Compound & Symmetry & Case & Method & Average volume per atom [A^3/atom] & measured \\
\hline
RbAgO$_2$ & No. 47 & - & DFT-HSE06 & 17.7 & - \\
Ta4NiIr7 & C2/m & +2% biaxial strain in the (001) plane & DFT-HSE06 & 15.2 & - \\
Li2NaInCl6 & R3 & -1.6% biaxial strain in the (10-10) plane & PET-OMat-S (machine-learned potential) & 22.5 & - \\
PtPd$_3$ & No. 65 & - & SCAN & 14.7 & - \\
InSnI$_3$ & No. 12 & - & DFT (LDA) & 36.7 & - \\
Nb$_2$Pd & No. 12 & - & r²SCAN+SOC & 16.8 & - \\
Zr$_2$Te & No. 194 & - & SCAN & 24.3 & - \\
Cu$_2$ZnI$_4$ & No. 121 & - & DFT-HSE06 & 32.5 & - \\
hexagonal lithium iodate & - & - & SCAN+rVV10 & 12.7 & volume = 13.44 Å³/atom (diffraction) \\
Au3N & Pm-3m & - & HISS & 19.4 & - \\
Mg-Hf-Rh-Zn compound MgHfRh4Zn2 & P4/mmm & - & DFT (LDA) & 14.0 & - \\
RbF$_2$ & No. 139 & +1% uniaxial strain along [100] & DFT-HSE06 & 19.7 & - \\